| Compound | Symmetry | Case | Functional | Remark | Result | experiment |
|---|---|---|---|---|---|---|
| Rh$_{5}$Zn | P4/mmm | +2.4% biaxial strain in the (001) plane | r²SCAN | - | cell parameter a 2.770 Å; c lattice constant 10.86 Å; D$_{calc}$ 11.56 g/cm3; mean nearest-neighbour distance 2.655 Å; shortest bond length from Rh to its first coordination sphere 2.629 Å; longest Rh–neighbour distance in the first coordination sphere 2.770 Å | - |
| Mg$_{2}$LaNbO$_{6}$ | R3 | - | PBEsol | - | cell parameter a 5.378 Å; c lattice constant 14.25 Å; D$_{calc}$ 5.253 g/cm3; mean nearest-neighbour distance 2.018 Å | - |
| Ga$_{3}$AlPAs$_{3}$ | R3m | -2.4% biaxial strain in the (11-20) plane | HSE06 | - | cell parameter a 3.923 Å; c lattice constant 38.07 Å; D$_{calc}$ 4.740 g/cm3; mean nearest-neighbour distance 2.384 Å; shortest bond length from Ga to its first coordination sphere 2.333 Å; longest Ga–neighbour distance in the first coordination sphere 2.433 Å | - |
| Zr2ZnN | C2/m | - | r²SCAN | - | cell parameter a 5.679 Å; unit cell dimension b 3.277 Å; c lattice constant 7.164 Å; D$_{calc}$ 6.762 g/cm3; mean nearest-neighbour distance 2.428 Å; average bond length from Zr to its 3 closest atoms 2.270 Å | - |
| Mg$_{2}$Cd$_{2}$SeS$_{3}$ | P1 | - | r²SCAN | - | cell parameter a 3.934 Å; unit cell dimension b 6.589 Å; c lattice constant 7.463 Å; D$_{calc}$ 3.889 g/cm3; mean nearest-neighbour distance 2.495 Å | - |
| Y$_{2}$Sb | P4/nmm | - | r²SCAN | - | cell parameter a 4.482 Å; c lattice constant 8.451 Å; D$_{calc}$ 5.859 g/cm3; mean nearest-neighbour distance 3.136 Å | - |
| Nb$_{5}$Ni | Cmmm | at 5 GPa | r²SCAN | - | cell parameter a 4.528 Å; unit cell dimension b 13.21 Å; c lattice constant 3.275 Å; D$_{calc}$ 8.870 g/cm3; mean nearest-neighbour distance 2.700 Å; shortest bond length from Ni to its first coordination sphere 2.698 Å | - |
| infinite-layer CaCuO$_{2}$ | - | -1.6% biaxial strain in the (110) plane | r²SCAN | - | cell parameter a 3.816 Å; c lattice constant 3.113 Å; D$_{calc}$ 4.970 g/cm3; mean nearest-neighbour distance 2.046 Å; shortest bond length from Cu to its first coordination sphere 1.908 Å; longest Cu–neighbour distance in the first coordination sphere 1.908 Å | unstrained CaCuO2 (P4/mmm): a = 3.853, c = 3.177 Å (powder) |
| Mg$_{5}$ZnO$_{6}$ | P$\bar{6}$m2 | at 8 GPa | r²SCAN | - | cell parameter a 3.418 Å; c lattice constant 12.42 Å; D$_{calc}$ 3.738 g/cm3; mean nearest-neighbour distance 1.974 Å; shortest bond length from O to its first coordination sphere 1.973 Å; longest O–neighbour distance in the first coordination sphere 2.110 Å | - |
| Nb$_{2}$Cr$_{3}$Mo | R$\bar{3}$m | -1% biaxial strain in the (0001) plane | r²SCAN | - | cell parameter a 4.911 Å; c lattice constant 12.50 Å; D$_{calc}$ 8.355 g/cm3; mean nearest-neighbour distance 2.611 Å; shortest bond length from Nb to its first coordination sphere 2.889 Å; longest Nb–neighbour distance in the first coordination sphere 3.059 Å | - |
| CdAlSbSe | R3m | -2.4% biaxial strain in the (0001) plane | r²SCAN | - | cell parameter a 4.248 Å; c lattice constant 21.58 Å; D$_{calc}$ 5.023 g/cm3; mean nearest-neighbour distance 2.536 Å; shortest bond length from Se to its first coordination sphere 2.421 Å; longest Se–neighbour distance in the first coordination sphere 2.681 Å | - |
| YScIn$_{2}$N$_{4}$ | R$\bar{3}$m | +1.6% uniaxial strain along [0001] | PBEsol | - | cell parameter a 3.316 Å; c lattice constant 32.01 Å; D$_{calc}$ 6.855 g/cm3; mean nearest-neighbour distance 2.321 Å; shortest bond length from Sc to its first coordination sphere 2.275 Å; longest Sc–neighbour distance in the first coordination sphere 2.275 Å | - |
| B$_{4}$CO$_{4}$ | I$\bar{4}$ | at 5 GPa | r²SCAN | - | cell parameter a 5.675 Å; c lattice constant 3.670 Å; D$_{calc}$ 3.351 g/cm3; mean nearest-neighbour distance 1.498 Å; shortest bond length from B to its first coordination sphere 1.491 Å; longest B–neighbour distance in the first coordination sphere 1.554 Å | - |
| Mn$_{6}$N | P$\bar{3}$1m | -0.8% biaxial strain in the (0001) plane | r²SCAN | - | cell parameter a 4.381 Å; c lattice constant 4.091 Å; D$_{calc}$ 8.392 g/cm3; mean nearest-neighbour distance 1.851 Å; shortest bond length from N to its first coordination sphere 1.851 Å; longest N–neighbour distance in the first coordination sphere 1.851 Å | - |
| CsRb3K2As2 | P3m1 | at 1 GPa | r²SCAN | - | cell parameter a 5.778 Å; c lattice constant 10.79 Å; D$_{calc}$ 3.286 g/cm3; mean nearest-neighbour distance 3.450 Å; shortest bond length from As to its first coordination sphere 3.336 Å; longest As–neighbour distance in the first coordination sphere 3.806 Å | - |
| TaNbVN$_{3}$ | P$\bar{6}$ | - | r²SCAN | - | cell parameter a 5.111 Å; c lattice constant 2.825 Å; D$_{calc}$ 9.529 g/cm3; mean nearest-neighbour distance 2.058 Å | - |
| Cs2MoF5 | P4/mmm | +1.5% biaxial strain in the (001) plane | HSE06 | not the ground state | cell parameter a 6.857 Å; c lattice constant 4.156 Å; D$_{calc}$ 3.881 g/cm3; mean nearest-neighbour distance 2.337 Å; shortest bond length from F to its first coordination sphere 2.037 Å; longest F–neighbour distance in the first coordination sphere 2.078 Å | - |
| Ba$_{3}$Al$_{2}$MoO$_{9}$ | P$\bar{3}$m1 | at 2 GPa | HSE06 | - | cell parameter a 5.544 Å; c lattice constant 6.817 Å; D$_{calc}$ 6.459 g/cm3; mean nearest-neighbour distance 2.068 Å; shortest bond length from O to its first coordination sphere 1.867 Å; longest O–neighbour distance in the first coordination sphere 2.114 Å | - |
| Au$_{3}$Ag$_{2}$ | C2/m | - | r²SCAN | - | cell parameter a 9.628 Å; unit cell dimension b 2.912 Å; c lattice constant 7.127 Å; D$_{calc}$ 15.38 g/cm3; mean nearest-neighbour distance 2.895 Å; β (conventional cell) 119.3 ° | - |
| Al$_{5}$Sb$_{3}$As$_{2}$ | Cm | +0.75% biaxial strain in the (001) plane | HSE06 | - | cell parameter a 14.09 Å; unit cell dimension b 4.256 Å; c lattice constant 10.35 Å; D$_{calc}$ 4.018 g/cm3; mean nearest-neighbour distance 2.554 Å; shortest bond length from Al to its first coordination sphere 2.475 Å | - |
| Cu$_{2}$ZrTe$_{3}$ | C2/m | - | r²SCAN | - | cell parameter a 20.55 Å; unit cell dimension b 4.092 Å; c lattice constant 7.359 Å; D$_{calc}$ 6.536 g/cm3; mean nearest-neighbour distance 2.619 Å; β (conventional cell) 99.18 ° | - |
| Si$_{2}$S$_{3}$O | C2 | +1% biaxial strain in the (010) plane | HSE06 | - | cell parameter a 9.744 Å; unit cell dimension b 5.680 Å; c lattice constant 5.317 Å; D$_{calc}$ 2.199 g/cm3; mean nearest-neighbour distance 1.881 Å; shortest bond length from S to its first coordination sphere 2.118 Å | - |
| NaMgTeI | P3m1 | - | r²SCAN | - | cell parameter a 4.511 Å; c lattice constant 7.644 Å; D$_{calc}$ 3.720 g/cm3; mean nearest-neighbour distance 2.862 Å | - |
| AlB$_{3}$N$_{4}$ | P$\bar{4}$m2 | - | r²SCAN | - | cell parameter a 2.671 Å; c lattice constant 7.766 Å; D$_{calc}$ 3.461 g/cm3; mean nearest-neighbour distance 1.626 Å; shortest bond length from Al to its first coordination sphere 1.813 Å; longest Al–neighbour distance in the first coordination sphere 1.813 Å | - |
| BaSi6N8O | Imm2 | -2.4% biaxial strain in the (001) plane | r²SCAN | - | cell parameter a 7.926 Å; unit cell dimension b 9.483 Å; c lattice constant 4.891 Å; D$_{calc}$ 3.920 g/cm3; mean nearest-neighbour distance 1.733 Å; shortest bond length from Ba to its first coordination sphere 2.800 Å | BaSi6N8O (Imm2): a = 8.105, b = 9.678, c = 4.837 Å (single crystal, single-crystal X-ray diffraction, on the paper's own axes) |
| MgSc2Co2 | Immm | at 1.5 GPa | PBEsol | - | cell parameter a 4.087 Å; unit cell dimension b 5.328 Å; c lattice constant 7.344 Å; D$_{calc}$ 4.820 g/cm3; mean nearest-neighbour distance 2.449 Å; mean Sc-site bond distance (CN = 15) 3.014 Å | - |
| Ra$_{2}$AsI | R$\bar{3}$m | -3% uniaxial strain along [11-20] | r²SCAN | - | cell parameter a 4.970 Å; c lattice constant 26.07 Å; D$_{calc}$ 5.953 g/cm3; mean nearest-neighbour distance 3.460 Å; shortest bond length from As to its first coordination sphere 3.337 Å; longest As–neighbour distance in the first coordination sphere 3.375 Å | - |
| Si5GeSn4 | R3m | at 4 GPa | r²SCAN | - | cell parameter a 4.117 Å; c lattice constant 50.35 Å; D$_{calc}$ 4.637 g/cm3; mean nearest-neighbour distance 2.413 Å; shortest bond length from Sn to its first coordination sphere 2.536 Å; longest Sn–neighbour distance in the first coordination sphere 2.774 Å | - |
| NiAlGe | F-43m | at 8 GPa | r²SCAN | - | cell parameter a 5.494 Å; D$_{calc}$ 6.340 g/cm3; mean nearest-neighbour distance 2.379 Å; shortest bond length from Al to its first coordination sphere 2.379 Å; longest Al–neighbour distance in the first coordination sphere 2.379 Å; relative volume variation -5.074 % | - |
| MgCd$_{2}$HgTe$_{4}$ | P$\bar{4}$2m | at 4 GPa | HSE06 | - | cell parameter a 6.347 Å; c lattice constant 6.375 Å; D$_{calc}$ 6.207 g/cm3; mean nearest-neighbour distance 2.734 Å; shortest bond length from Mg to its first coordination sphere 2.715 Å; longest Mg–neighbour distance in the first coordination sphere 2.715 Å | - |
| cubic Laves phase TaCr$_{2}$ | - | -1% uniaxial strain along [111] | r²SCAN | - | cell parameter a 6.886 Å; D$_{calc}$ 11.59 g/cm3; mean nearest-neighbour distance 2.562 Å; shortest bond length from Ta to its first coordination sphere 2.837 Å; longest Ta–neighbour distance in the first coordination sphere 2.989 Å; avg. transverse strain ε$_{T}$ 0.340 % | unstrained TaCr2 (C15 Cu2Mg type, Fd-3m): a = 6.961 Å (low-temperature phase); unstrained TaCr2 (phase not stated): density 11.23 g/cm³ (X-ray density) |
| RbIn$_{2}$IBr$_{2}$ | I4/mmm | - | r²SCAN | - | cell parameter a 4.925 Å; c lattice constant 20.43 Å; D$_{calc}$ 4.033 g/cm3; mean nearest-neighbour distance 3.283 Å; average bond length from I to its 6 closest atoms 3.503 Å | - |